At the r2SCAN+U level, a neutral F vacancy in MgFeF4 [C2/c] (site 8f at 0.18 0.2 0.18, F-rich) shows an energy of formation of 6.2 eV.
At the r2SCAN+rVV10 level, a (1110) slab of tetragonal Cd₂Hg₂MgSe₅ [I4̄m2, No. 119] (terminated by Cd2Hg2MgSe5 over Cd2Hg2MgSe5) shows an average surface stress (fxx + fyy)/2 (positive in tension) of 0.3 N/m.
According to r2SCAN with HSE06 band edges, V_{Ca} in nordenskiöldine (CaSnB₂O₆) has a zero-phonon line (ZPL) for electron capture at q = -1 of 3.75 eV, a structural relaxation energy after a defect of charge -1 captures an electron of 1.40 eV, an average phonon energy ⟨ħω⟩ for electron trapping at a defect of charge -1 of 86 meV, a lower bound on the electron–phonon coupling strength (Huang–Rhys S) for electron capture at defect charge -1 of 16.2, a classical barrier for nonradiative electron capture in the -1 charge state of 0.99 eV and a peak photon energy emitted if electron capture by the -1 charge state is radiative of 2.35 eV.
In the lab, CoBa2Ge2O7 (P-421m) shows a saturation moment per atom of 0.2583 μB (in a saturating field, along c, 0.5 K, pulsed-field magnetization). At the r2SCAN+U level, melilite-type CoBa₂Ge₂O₇ shows a total magnetic moment per atom of 0.0 μ_B/atom.
According to r2SCAN with HSE06 band edges, Li_{Cd} in cubic ZnCd₃S₄ [P4̄3m, No. 215] (under the most favorable growth conditions for the defect) has a midgap formation energy of 0.34 eV.
At the r²SCAN level, a (011̄2) slab of PuNi3-type Ir₃Y (terminated by 3 Ir over Y) shows a surface energy γ of 2.1 J m⁻².
According to r²SCAN, the (100) surface of CaCuF4 [I4/mcm] (ending in 2 F over CaCu, from the bulk band edges) has a conduction band minimum below the vacuum level of 5.6 eV.
At the r²SCAN level, a random solid solution of Pd₀.₅₀₈Ni₀.₄₉₂ [Fm3̄m, No. 225] shows a volume of 13 Å³/atom.
At the r²SCAN level, the (001) surface of Pd3Te2 [Cmcm] (ending in half a plane of PdTe over Pd) shows a surface energy γ of 0.8 J m⁻².
At the r²SCAN level, neutral V_{O} in monoclinic Mo₄Y₂O₁₅ [P2₁/c, No. 14] (in the oxygen-rich limit, 4e position at fractional coordinates 0.05, 0.03, 0.29) shows an energy of formation of 4.9 eV.
According to r2SCAN with HSE06 band edges, interstitial Cu in Y2(CO3)3 [I213] (in the growth that favours it most) (remark: further charges may be stable) has an E_form at the VBM (q = +2) of -3.98 eV, an E_form at the VBM (q = +1) of -2.00 eV, an E_form at the VBM (q = 0) of 3.43 eV and an E_form at the VBM (q = -1) of 8.22 eV.
According to r2SCAN+U+rVV10, CoSb2O3Br2 [P-1] has a layer height h from lowest to highest nucleus of 5.91 Å, an interlayer spacing in the crystal of 7.74 Å and a distance of closest approach between atoms of different layers of 3.75 Å.